Computed values

Zn2Ni6B (space group P-3m1, #164) by r2SCAN meta-GGA -> mass density 8.56 g cm⁻³, E_compound − E_competing phases 71 meV atom⁻¹, cohesive energy of the solid 4.28 eV/atom, density of states at the Fermi energy 0.44 per eV per atom
TiFeCoGa (space group F-43m) by DFT (PBE) -> enthalpy of formation -0.47 eV/atom
VF3 (space group R-3c, #167) by r2SCAN+U+rVV10 -> V/N 12.0 Å³ per atom [experimental value: volume 12.95 Å³/atom (diffraction)]
GdPt4In (space group C2221) by r2SCAN meta-GGA -> V/N 18.3 Å³ per atom
Ni2P (space group P-62m, #189) by derived from the RPA on formation and cohesion (on PBEsol's orbitals) -> RPA formation energy per P atom -1.26 eV
Mg3CuLuS5 (space group Cmcm, #63) by r2SCAN meta-GGA -> mass density 4.35 g cm⁻³, cohesive energy of the solid 4.38 eV/atom
Li2C (space group C2/m, #12) by r2SCAN meta-GGA -> enthalpy of formation 0.06 eV/atom
Zn2CuNi (space group P4/mmm, #123) by r2SCAN meta-GGA -> bulk modulus K 149 GPa
TiICl2 (space group P1) by r2SCAN+U -> net magnetization 0.25 μB per atom
Cs2Au2ZnAs2 (space group C2/m) by r2SCAN meta-GGA -> V/N 37.9 Å³ per atom
Al3Ir2RhHf3 (space group P-62m, #189) by r2SCAN meta-GGA -> V/N 16.9 Å³ per atom
ZnPdF4 (space group I41md) by r2SCAN meta-GGA -> V/N 12.8 Å³ per atom
Na4Al3Ti3O12Cl (space group P-43n) by r2SCAN meta-GGA -> enthalpy of formation -2.94 eV/atom
BaB2O3F2 (space group P31m, #157) by r2SCAN meta-GGA -> mass density 4.67 g cm⁻³, E_compound − E_competing phases 16 meV atom⁻¹, cohesive energy of the solid 6.28 eV/atom
Li2SiF6 (space group P-31m, #162) by DD-r2SCANH -> energy by which the lowest direct gap exceeds the band gap with the DD-r2SCANH functional 0.03 eV
BeBaSi2O6 (space group P2_1/c, #14) by r2SCAN meta-GGA -> net magnetization 0.00 μB per atom
AgNa2Sb (space group P6_3/mmc, #194) by r2SCAN+rVV10 -> mass density 4.63 g cm⁻³, E_compound − E_competing phases 22 meV atom⁻¹, cohesive energy of the solid 2.46 eV/atom
La2BaTe4 (space group I-42d, #122), NSP calculation by r2SCAN+rVV10 -> V/N 34.3 Å³ per atom
MnLiP (space group P4/nmm, #129) by r2SCAN linear response -> spin-wave bandwidth (linear response) 199 meV, Weiss constant θ from linear-response J_ij -922 K, linear-response magnon speed 45.2 km s⁻¹
Os4Nb5Gd (space group P4/m, #83) by r2SCAN meta-GGA -> V/N 17.1 Å³ per atom
SrCo2SbO6 (space group P312) by r2SCAN+U -> enthalpy of formation -1.87 eV/atom
HfPbTl2Se4 (space group C2/c, #15) by HSE06 hybrid DFT -> computed direct band gap 2.08 eV
WSrBa2O6 (space group P2_1/c, #14) by DFT (PBEsol) -> mass density 6.86 g cm⁻³
MoLiAs2O7 (space group C2, #5) by r2SCAN meta-GGA -> V/N 12.4 Å³ per atom
K2TeO3 (space group Cm, #8) by HSE06 hybrid DFT -> computed bandgap 4.36 eV
FeLiRb2F6 (space group P4/mmm, #123) by HSE06 hybrid DFT -> enthalpy of formation -2.82 eV/atom
CrAlY2O6 (space group P2_1/c, #14) by r2SCAN+U -> enthalpy of formation -3.47 eV/atom
TaBr2F2 (space group P21/c) by r2SCAN+rVV10 -> net magnetization 0.00 μB per atom
PdUAs (space group P6_3/mmc, #194) by r2SCAN meta-GGA -> enthalpy of formation -0.90 eV/atom
CoMn3Ba2As4 (space group C2/c, #15) by r2SCAN meta-GGA -> net magnetization 0.00 μB per atom
LiCaBi (space group P-62m) by r2SCAN+rVV10 -> enthalpy of formation -0.96 eV/atom
CeLaTeF4 (space group P6_3mc, #186) by r2SCAN+U -> enthalpy of formation -3.89 eV/atom